Computed values

| compound | space group | system | observed | functional | remark | result |
|---|---|---|---|---|---|---|
| NiSi2 | Fm-3m | +1% uniaxial strain along [110] | unstrained NiSi2 (Fm-3m): volume = 13.17 Å³/atom (diffraction) | r2SCAN+rVV10 | - | atomic volume 13.0 Å^3/atom |
| CaMgBiCl | R-3m | - | - | PBEsol+D3(BJ) | - | bulk modulus B 44 GPa |
| Al2PSbO8 | Cmmm | - | - | r2SCAN+D3(BJ) | without LO-TO splitting | ω_max(Γ) 908 1/cm |
| RbClF | I4/mmm | - | - | DFT (PBEsol) | - | elastic stiffness constant C33 60.70 GPa; elastic stiffness constant C44 4.53 GPa; ν (Hill average) 0.317; polycrystalline longitudinal sound velocity 3.259 km s⁻¹; transverse wave speed cT in a polycrystalline solid 1.689 km s⁻¹; ΘD (elastic) 194.4 K |
| NbTi2AlB | P4/mmm | - | - | PET-MAD-S 1.6 (machine-learned potential) | - | atomic volume 15.7 Å^3/atom |
| Heusler TiCu2Al | - | (001) in-plane biaxial strain of +1.6%, no out-of-plane cell relaxation | - | DFT (PBEsol) | without LO-TO splitting | ω_max(Γ) 283 1/cm |
| BaSrScNbO6 | Cm | +1% biaxial strain in the (001) plane | - | r2SCAN meta-GGA | - | mean clamped-ion dielectric constant 4.632; n_avg (long-wavelength limit, mean over directions) 2.152 |
| Zr2InAl | P4/mmm | +1% biaxial strain in the (100) plane, other dimensions held | - | DFT (PBEsol) | - | near-Fermi-level density of states (DOS, window half-width ≈ 0.2 eV) 0.699 states/eV per atom; ⟨vF⟩ 3.981 10⁵ m/s; strain-induced change in total energy 3.065 meV per atom; average in-plane stress (tensile positive) 2.392 GPa |